DFT results

At the r²SCAN level, Y3Rh2PtIn3 [P-62m] shows an atomic volume of 21.4 Å^3/atom.

At the MS-PBEl level, NbTi<sub>3</sub>P<sub>2</sub> [I4mm] shows an atomic volume of 14.9 Å^3/atom.

According to r2SCAN+rVV10, Fe<sub>2</sub>S<sub>3</sub>N [Pm] has an atomic volume of 12.0 Å^3/atom.

At the r²SCAN level, AlAgF<sub>6</sub> [R-3] (uniaxial strain ε = -2% along [0001]) shows an atomic volume of 11.7 Å^3/atom.

At the GGA-PBEsol level, Cs<sub>2</sub>KSnOF<sub>5</sub> [I4mm] (uniaxial strain ε = -0.8% along [110]) shows an atomic volume of 19.3 Å^3/atom.

At the SevenNet-0+D3(BJ) (machine-learned potential) level, KTaO<sub>3</sub> [R-3] shows an atomic volume of 15.3 Å^3/atom. In the lab, KTaO3 (Pm-3m) shows a volume of 12.69 Å³/atom (298 K, diffraction).

At the HSE06+D3 level, SeF<sub>6</sub> [Im-3m] (pressurized to 6 GPa) shows an atomic volume of 12.6 Å^3/atom.

According to r²SCAN, Nb<sub>8</sub>V [I4/mmm] (uniaxial strain ε = -1.6% along [001]) has an atomic volume of 17.4 Å^3/atom.

According to r²SCAN, ordered CdBe<sub>2</sub>Se<sub>1.5</sub>Te<sub>1.5</sub> [P3m1] has an atomic volume of 23.7 Å^3/atom.

At the PET-OMat-S (machine-learned potential) level, Au<sub>2</sub>CuGa [P4/mmm] shows an atomic volume of 16.0 Å^3/atom.

According to r²SCAN, 87R-SiC (uniaxial strain ε = +1.5% along [1-100]) has an atomic volume of 10.4 Å^3/atom. As measured, unstrained SiC (R3m) has a volume of 10.36 Å³/atom (diffraction).

According to GGA-PBEsol, SnAlF<sub>5</sub> [Immm] has an atomic volume of 14.9 Å^3/atom.

At the PET-OMat-S (machine-learned potential) level, Ca2FeMoO6 [P4/mmm] shows an atomic volume of 12.3 Å^3/atom. Measurements on Ca2FeMoO6 (P21/c) find a volume of 11.52 Å³/atom (diffraction).

At the GGA-PBEsol level, fluorite-type PtAl<sub>2</sub> [Fm-3m] (uniaxial strain ε = -1% along [111]) shows an atomic volume of 17.0 Å^3/atom. In experiments on unstrained PtAl2 (Fm-3m), the volume is 17.20 Å³/atom (diffraction).

At the SevenNet-l3i5 (machine-learned potential) level, ordered Hg<sub>0.375</sub>Mg<sub>0.625</sub>S<sub>0.875</sub>Se<sub>0.125</sub> [P3m1] (biaxially strained by +1% in the (0001) plane) shows an atomic volume of 25.3 Å^3/atom.

According to GGA-PBEsol, Sr<sub>2</sub>Cu<sub>2</sub>MgO<sub>2</sub>Se<sub>2</sub> [I4/mmm] (pressurized to 16 GPa) has an atomic volume of 14.1 Å^3/atom.